In experiments on Ag5S4Sb (Cmc21), the band gap is 1.62 eV (stephanite, powder, diffuse reflectance spectroscopy). Calculations on stephanite (Ag$_{5}$S$_{4}$Sb) with LAK yield a calculated lowest direct bandgap of 1.40 eV.
Calculations on chromium gallium carbide (Cr$_{2}$GaC) (P6$_{3}$/mmc) with vdW-DF-cx yield an aggregate shear modulus of 125 GPa, a polycrystalline Young's modulus E of 307 GPa, an aggregate Poisson's ratio of 0.225, a second-order elastic constant C$_{11}$ of 333 GPa, a second-order elastic constant C$_{12}$ of 81.4 GPa and a second-order elastic constant C$_{13}$ of 127 GPa.
Experiment gives CuAlO2 (R-3m) a = 2.857, c = 16.939 Å (delafossite). Calculations on delafossite CuAlO2 (R-3m) with r2SCAN+D3 yield a cell parameter a of 2.831 Å and a c-axis lattice parameter of 16.908 Å.
Calculations on osbornite (titanium(III) nitride) with PBEsol (remark: the same as without the splitting, since it is a metal in PBEsol) yield a NAC-corrected ω$_{max}$ at Γ of 536 cm⁻¹.